DFT results

According to DFT (PBE), AgO (space group Fm-3m) has a mean atomic volume of 12.8 Å3/atom. As measured, AgO (C2/c) has a volume of 13.33 Å³/atom (diffraction). According to DFT (PBE), MnP-type RuP has a mean atomic volume of 13.6 Å3/atom. According to r²SCAN+D4, CH₃PCl₃ (space group Cm) has a mean atomic volume of 21.0 Å3/atom. According to DFT (r2SCAN), Sr₂LaRuO₆ (space group P2₁) has a mean atomic volume of 14.6 Å3/atom. At the DFT (PBE) level, Heusler YAg₂In shows a mean atomic volume of 21.5 Å3/atom. In experiments on it, the volume is 20.66 Å³/atom (diffraction). At the r²SCAN+U level, La₂NiAlO₆ (space group C2/m) shows a mean atomic volume of 11.2 Å3/atom. According to r²SCANh, MnTi₂Cl₆ (space group P3̄1m) has a mean atomic volume of 24.0 Å3/atom. According to DFT (r2SCAN), Mg₂NiAl (space group C2/m) has a mean atomic volume of 17.0 Å3/atom. At the DFT (PBE) level, ordered V₃Ga₀.₅Al₀.₅ (space group Pm3̄) shows a mean atomic volume of 13.8 Å3/atom. According to DFT (r2SCAN), Rb₂LiBiF₆ (space group Fm3̄m) has a mean atomic volume of 16.3 Å3/atom. According to r²SCAN+U, Sr₅Fe₄O₁₀ (space group I4/mmm) has a mean atomic volume of 13.9 Å3/atom. At the DFT (r2SCAN) level, Y₂Zn₃N₄ (space group P3m1) shows a mean atomic volume of 12.8 Å3/atom. At the r²SCAN+U level, KCrVF₆ (space group Cmc2₁) shows a mean atomic volume of 15.1 Å3/atom. According to DFT (r2SCAN), Mn₆Fe₃Se₁₀ (space group P2) has a mean atomic volume of 25.1 Å3/atom. At the r²SCAN+rVV10 level, AuInSe2 (space group Ibam) shows a mean atomic volume of 26.4 Å3/atom. At the DFT (r2SCAN) level, MgPH₂Br (space group Pmm2) shows a mean atomic volume of 21.8 Å3/atom.